DFT results

GaNiSn (F-43m), wavelength: 555, thickness: 200
functional: GGA-PBEsol
color coordinate b*: -1
C* value in CIELAB colour space: 6
fraction of incident solar radiation absorbed by a flat surface: 33 %
luminous transmittance in daylight (200 nm film): 0.00 %
hyperbolic bandwidth: 0.00 eV
absolute reflectance anisotropy between polarizations at 555 nm: 0 points

Sc<sub>3</sub>SiTe<sub>2</sub> (C2/m)
functional: r²SCAN+rVV10
crystallographic density D<sub>x</sub>: 4.89 g/cc
energy relative to competing phases: 2 meV/atom
cohesive energy of the solid: 4.96 eV/atom
electronic density of states at the Fermi level N(E<sub>F</sub>): 0.42 per eV per atom

C<sub>2</sub>Sc<sub>2</sub>Ta (C2/c)
functional: Meep, on r²SCAN
extinction ratio of the wire grid at 365 nm: 21.3 dB
WGP transmission T (λ = 365 nm): 66 %

Ba2Sr3Pd (Cmcm)
functional: GGA-PBEsol
crystallographic density D<sub>x</sub>: 4.00 g/cc
energy relative to competing phases: 24 meV/atom
electronic density of states at the Fermi level N(E<sub>F</sub>): 0.75 per eV per atom

rhombohedral double perovskite Ba<sub>2</sub>BiO<sub>6</sub>Sb
functional: r²SCANh
calculated minimum direct band gap: 4.07 eV
crystallographic density D<sub>x</sub>: 7.47 g/cc
energy relative to competing phases: -38 meV/atom

Hf2TiO6 (P42/mnm)
functional: r²SCAN
r2SCAN electronic dielectric constant: 5.13

Si<sub>5</sub>Sr<sub>4</sub>Zn<sub>3</sub> (P-6m2)
functional: r²SCAN
E<sub>f</sub>: -0.48 eV/atom

WC-type zirconium monotelluride
functional: r²SCAN
crystallographic density D<sub>x</sub>: 7.46 g/cc
energy relative to competing phases: -24 meV/atom
electronic density of states at the Fermi level N(E<sub>F</sub>): 0.127 per eV per atom

Bi<sub>3</sub>Pt<sub>2</sub>Sn (P2<sub>1</sub>)
functional: r²SCAN+rVV10
total magnetic moment per atom: 0.00 μB/atom

Mn<sub>4</sub>O<sub>8</sub>Sr (C2/m)
functional: HSE
calculated minimum direct band gap: 2.86 eV
calculated SOC-corrected band gap: 2.59 eV

AlSb<sub>2</sub>Te (110) surface (P4/mmm)
functional: r²SCAN+rVV10
workfunction: 4.15 eV

GaNb<sub>3</sub>O<sub>9</sub> (Pmc2<sub>1</sub>), element: O
functional: r²SCAN, initial state alone
mean initial-state O 1s core-level binding energy: 526.63 eV
span of 1s core-level energies over all oxygen sites without final-state effects: 0.72 eV

CdLu<sub>2</sub>S<sub>4</sub> thiospinel
functional: G₀W₀@r²SCAN
onset energy of fast electron-initiated impact ionization (G0W0): 8.19 eV
calculated E<sub>g</sub> (G0W0, as used in the ionization rates): 2.68 eV
onset energy of fast impact ionization for holes (G0W0): 11.7 eV
G0W0 electron lifetime at 15 eV above the CBM: 0.75 fs
measured: band gap = 2.5 eV (powder, 300 K, optical)

fluorite-type radium fluoride (211) surface
functional: r²SCAN+rVV10
surface energy: 0.60 J/m2

orthorhombic Pt<sub>3</sub>Si
functional: r²SCAN
atomic volume: 14.8 Å³/atom

silver gallium oxide (Pna2<sub>1</sub>)
functional: Kwant, on bands from HSE06 with spin-orbit coupling
peak forward tunneling current density: -2.7 log₁₀ of A/cm²
tunneling resistance-area product (RA) at zero bias: 0.69 log₁₀ of Ω cm²
tunneling current density at 0.3 V reverse bias: 1.8 log₁₀ of A/cm²

normal spinel O<sub>4</sub>V<sub>2</sub>Zn (311) surface
functional: r²SCAN
surface energy: 1.56 J/m2

ordered Mg<sub>0.75</sub>Zn<sub>0.25</sub>Te (P-43m)
functional: HSE
position of the strongest Raman peak above 50 cm⁻¹ (HSE06): 58 1/cm
HSE06 differential Raman cross section per unit volume of the most intense peak above 50 cm⁻¹: 43.2 10⁻⁹ per cm and steradian
HSE06 Raman efficiency summed over all non-longitudinal modes above 50 cm⁻¹: 82.6 10⁻⁹ per cm and steradian
area of the most intense Raman band as a percentage of the total spectral area (HSE06): 52 %
highest Γ-point phonon frequency without LO–TO splitting (HSE06): 275 1/cm

In<sub>4</sub>Ni<sub>4</sub>Sr<sub>3</sub> (211) surface (I-43m), nonmagnetic calculation
functional: GGA-PBEsol
surface energy: 0.99 J/m2

eta-manganese(II) nitride (001) surface
functional: r²SCAN
surface energy: 1.21 J/m2

FePd<sub>6</sub>Ta (P4/mmm)
functional: r²SCAN
crystallographic density D<sub>x</sub>: 12.27 g/cc
energy relative to competing phases: -16 meV/atom
cohesive energy of the solid: 4.99 eV/atom
electronic density of states at the Fermi level N(E<sub>F</sub>): 0.35 per eV per atom

Al<sub>3</sub>Ca<sub>2</sub>Cu<sub>7</sub> (P2/m)
functional: r²SCAN
modulus of rigidity: 47 GPa
Young's modulus: 122 GPa

platinum disulfide (R-3m)
functional: r²SCAN+D4
modulus of rigidity: 25 GPa
Young's modulus: 65 GPa

Cu<sub>3</sub>La<sub>2</sub>Pt (Fmmm)
functional: r²SCAN
crystallographic density D<sub>x</sub>: 8.71 g/cc
energy relative to competing phases: 26 meV/atom
cohesive energy of the solid: 4.71 eV/atom
electronic density of states at the Fermi level N(E<sub>F</sub>): 0.78 per eV per atom

MnSb2Se4 (C2/m)
functional: r²SCAN+rVV10
bulk modulus: 29 GPa

Cu<sub>2</sub>NiO<sub>6</sub>Te (Ibca)
functional: r²SCAN+U
maximum local magnetic moment: 1.69 μB
saturation magnetization: 0.00 T
E(lowest non-FM order) − E(FM): -9 meV per magnetic atom

Na<sub>4</sub>Ni<sub>5</sub>O<sub>10</sub> (P-1)
functional: r²SCAN+U
remark: without scattering by spins
κ<sub>L</sub> along a at 300 K (BTE, r2SCAN+U): 9.74 W/(m K)
lattice thermal conductivity along the b axis at 300 K (BTE, r2SCAN+U): 6.12 W/(m K)
κ<sub>L</sub> along c at 300 K (r2SCAN+U, phonon BTE): 7.20 W/(m K)
largest principal value of the r2SCAN+U BTE lattice thermal conductivity tensor at 300 K: 10.76 W/(m K)
r2SCAN+U BTE mean phonon thermal conductivity at 300 K neglecting phonon-isotope scattering: 8.44 W/(m K)

rhombohedral Bi2Se3 (R-3m)
functional: r²SCAN+rVV10
total magnetic moment per atom: 0.00 μB/atom

Sc2Zr3N4 (P-3m1)
functional: r²SCAN
hyperbolic bandwidth: 0.00 eV
C* value in CIELAB colour space: 18
CIELAB L*: 67
a* (+ red, − green): 6
color coordinate b*: 17
lowest of the three principal plasma energies: 2.78 eV

Th2BI2 (R-3m)
functional: r²SCAN+rVV10
E<sub>f</sub>: -0.97 eV/atom

MgP<sub>4</sub>Rh<sub>6</sub> (10-11) surface (P-6m2)
functional: r²SCAN
surface energy: 1.40 J/m2

ordered Cd<sub>0.8</sub>Zn<sub>0.2</sub>Te (R3m)
functional: AMSET without the carriers' screening of phonons (r²SCAN's bands fitted to HSE06's, with spin-orbit coupling)
Fröhlich scattering fraction for holes in the impurity-free crystal at 600 K: 94 %
p-type power factor anisotropy at 600 K (AMSET, best-axis peak over worst-axis value at the same doping): 1.5
doping-optimised p-type AMSET power factor along the most favourable axis at 600 K: 10.4 μW/(cm K²)
hole conductivity σ<sub>p</sub> from AMSET (10¹⁹ holes/cm³, 600 K): 33 S/cm
AMSET-calculated mobility at 600 K for a hole concentration of 10¹⁹ cm⁻³: 20 cm² V⁻¹ s⁻¹